Computed values

Crystal, Symmetry, Case, Functional, Remark, Result, observed
AgCNS, C2/c, pressurized to 4 GPa, MN15, -, computed VBM–CBM gap 4.74 eV, "AgCNS (C2/c): band gap 3.4 eV (powder, nanostructure, diffuse reflectance)"
Mg2GeSn, I4/mmm, -, PBEsol, -, density of states N(E) averaged over approximately EF ± 0.2 eV 0.400 states/eV per atom; ⟨vF⟩ 11.47 10⁵ m/s; isotropic shear modulus μ (Hill approximation) 11.84 GPa; VRH-averaged elastic modulus E 33.13 GPa; C11 64.35 GPa; C12 57.29 GPa, -
2H-TaSe2, P63/mmc, "+1.6% uniaxial strain along [1-100], other dimensions held", HSE06+D3(BJ), -, density of states N(E) averaged over approximately EF ± 0.2 eV 0.645 states/eV per atom; strain energy 2.924 meV per atom; uniaxial tensile stress (negative in compression) 2.827 GPa, -
Sr2RhAl, R3m, -, PBEsol, doubtful, intraband plasma frequency ωp (E ∥ c) 3.314 eV, -
CdCu2SiSeTe3, Cm, -, r2SCAN, without LO-TO splitting, highest-frequency Γ mode without LO–TO splitting 367 cm⁻¹, -
Ni2Ru2GeSi, P4mm, -, MACE-MPA-0 (machine-learned potential), -, C44 75.00 GPa; VRH Poisson's ratio 0.380, -
Sn3Pb3Se2Te4, C2/m, -, SevenNet-0 (machine-learned potential), -, ΔEf -0.42 eV per atom, -
ZnSc2Nb3, P4/mmm, keeping the Zr3Sc2Zn lattice, PBEsol, -, computed VBM–CBM gap 0.00 eV, -
ZnFeY2C, P4/mmm, "+3.6% [110] uniaxial strain, lateral dimensions fixed", r2SCAN, without LO-TO splitting, highest-frequency Γ mode without LO–TO splitting 708 cm⁻¹, -
CuCsI2, P4/nmm, -, r2SCAN+D4, -, electron effective mass 0.42 m0, -
A15 PtMo3, -, -, HSE06, -, density of states N(E) averaged over approximately EF ± 0.4 eV 0.742 states/eV per atom, -
In3AlN4, Pm-3m, -, r2SCAN, -, volume 11.7 Å³/atom, -
GaSrAs, P3m1, -, PET-OMAD-S (machine-learned potential), -, volume 25.1 Å³/atom, -
SrPdAl3, I4mm, -, HSE06, -, lowest zone-centre optic mode frequency (negative when imaginary) 105.3 cm⁻¹, -
Zn2Ni4La, I4/mmm, -, PBEsol, -, bulk elastic modulus 131 GPa, -
AlSc2N3, I4/mmm, "(001) biaxial strain, ε = +1%", HSE06, -, unit-cell edge length a 3.142 Å; c 12.90 Å; crystallographic density Dx 4.143 g/cm³; mean NN distance 2.070 Å; shortest Sc–neighbor distance in the first coordination shell 2.093 Å; longest Sc bond length in the first coordination shell 2.311 Å, -